Simulation summary

HSE06 gives GaAsS4 in I-4 (same cell size and shape as AlAsS4) a calculated energy gap of 2.9 eV. LDA predicts that AgYBaS$_{3}$ in Cmcm has a formation enthalpy of -1.8 eV/atom. r2SCAN gives SnAgCa in C2 a cell parameter a of 8.743 Å, a unit-cell edge length b of 8.357 Å, a c of 4.832 Å, a ρ$_{calc}$ of 6.020 g/cc, an average nearest-neighbor distance ⟨d$_{NN}$⟩ of 2.958 Å and a mean separation ⟨d⟩ between calcium and its 12 closest neighbors of 3.345 Å. r2SCAN predicts that HfZr2SSe5 in P3m1 has a hole effective mass m$_{h}$* harmonically averaged over directions of 0.289 m0. TASK gives TiVGe in Pmm2 a DOS near E$_{F}$ (about ±0.2 eV) of 0.620 states/eV per atom. AM05 predicts that CdSr$_{2}$O$_{3}$ in I4/mmm has an arithmetic mean of the Voigt and Reuss shear moduli of 53.41 GPa, a polycrystalline Young's modulus (Hill) of 134.7 GPa, a c$_{11}$ of 158.5 GPa, a c$_{12}$ of 60.46 GPa and a c$_{13}$ of 57.61 GPa. WC predicts that ThNa$_{2}$As$_{2}$ in P$\bar{3}$m1 (+1.2% biaxial strain in the (11-20) plane) has a calculated lowest direct bandgap of 1.483 eV. r2SCAN gives baddeleyite-type NbNO in P2$_{1}$/c a calculated energy gap of 1.9 eV. Measurements on NbNO (P21/c) find an optical gap of 2.1 eV (at an unstated temperature, on a film). PBEsol predicts that Hg$_{4}$Zn$_{2}$TeSe$_{5}$ in Cm has a Θ$_{D}$ (elastic) of 169.8 K. HISS gives AgLaTe in P4/nmm a DOS near E$_{F}$ (about ±0.2 eV) of 0.219 states/eV per atom. optB88-vdW gives Ca$_{4}$N$_{2}$BrI in R$\bar{3}$m an electron band mass of 0.58 m0. AM05 gives HgGeF$_{6}$ in R$\bar{3}$ an electron band mass of 0.52 m0.